When substitutional vanadium on the niobium site in trigonal NbMo2CrN4 in P3m1, No. 156 (1 in 4) is calculated with r2SCAN, the lattice parameter a is 2.813 angstrom, the cell parameter along the c axis is 11.17 angstrom, the doped-site bond distance d_avg, averaged over the 6 nearest neighbours is 2.182 angstrom and the relative change in volume per atom is -1.273 %.

Measurements on Cu3AsS4 (Pmn21) find a = 7.426, b = 6.452, c = 6.163 Å (diffraction, on the paper's own axes). We ran r2SCAN on enargite Cu3AsS4 and found that its lattice parameter a is 7.374 angstrom, its cell length b is 6.407 angstrom and its cell parameter along the c axis is 6.127 angstrom.

When Mn_Ag (site 1 of 2) in tetragonal BeAg2SiSe4 in I-4, No. 82 (25% Mn) is calculated with r2SCAN, the lattice parameter a is 5.829 angstrom, the cell parameter along the c axis is 10.50 angstrom, the doped-site bond distance d_avg, averaged over the 4 nearest neighbours is 2.530 angstrom and the relative change in volume per atom is -0.231 %.

When La2Au3Zn6 in P31m is calculated with r2SCAN, the lattice parameter a is 7.705 angstrom and the cell parameter along the c axis is 4.294 angstrom.

When tetragonal TiPd in P4/mmm, No. 123 is calculated with r2SCAN, the lattice parameter a is 2.818 angstrom and the cell parameter along the c axis is 3.852 angstrom.

We ran r2SCAN on tetragonal YRh2Zn4 in P42/mnm, No. 136 and found that its lattice parameter a is 7.406 angstrom, its cell parameter along the c axis is 4.133 angstrom, its crystal density is 8.148 g cm⁻³, its avg. NN distance r_NN is 2.592 angstrom and its minimum interatomic distance is 2.534 angstrom.

When Mg_Ti in hexagonal ZrTi6Sb6 in P6/mmm, No. 191 (1 in 12) is calculated with r2SCAN, the lattice parameter a is 5.684 angstrom, the cell parameter along the c axis is 9.352 angstrom, the doped-site bond distance d_avg, averaged over the 10 nearest neighbours is 2.884 angstrom and the relative change in volume per atom is 0.891 %.

We ran HSE06 on Pb_Ba in rhombohedral BaCN2 in R-3c, No. 167 (1 in 12) and found that its lattice parameter a is 15.08 angstrom, its cell parameter along the c axis is 7.385 angstrom, its doped-site bond distance d_avg, averaged over the 10 nearest neighbours is 2.949 angstrom and its relative change in volume per atom is -0.450 %.

When N substituting for S (site 1 of 6) in Cd7ZnS8 in Amm2 (1 in 16) is calculated with r2SCAN, the lattice parameter a is 4.042 angstrom, the cell length b is 8.139 angstrom, the cell parameter along the c axis is 23.21 angstrom, the doped-site bond distance d_avg, averaged over the 4 nearest neighbours is 2.177 angstrom and the relative change in volume per atom is -2.903 %.

We ran r2SCAN on In substituting for Ir in Ca2FeIrO6 in C2/m (1 in 4) (remark: not the ground state; doubtful) and found that its lattice parameter a is 9.458 angstrom, its cell length b is 5.467 angstrom, its cell parameter along the c axis is 5.507 angstrom, its doped-site bond distance d_avg, averaged over the 6 nearest neighbours is 2.120 angstrom and its relative change in volume per atom is 1.773 %.

When Co_Pt (7-fold site) in hexagonal SrPt3Si2 in P63/mmc, No. 194 (1 in 18) is calculated with r2SCAN, the lattice parameter a is 4.187 angstrom, the cell parameter along the c axis is 14.52 angstrom, the doped-site bond distance d_avg, averaged over the 7 nearest neighbours is 2.452 angstrom and the relative change in volume per atom is -0.853 %.

When trigonal ScTiIr in P31m, No. 157 is calculated with r2SCAN, the lattice parameter a is 6.554 angstrom and the cell parameter along the c axis is 4.376 angstrom.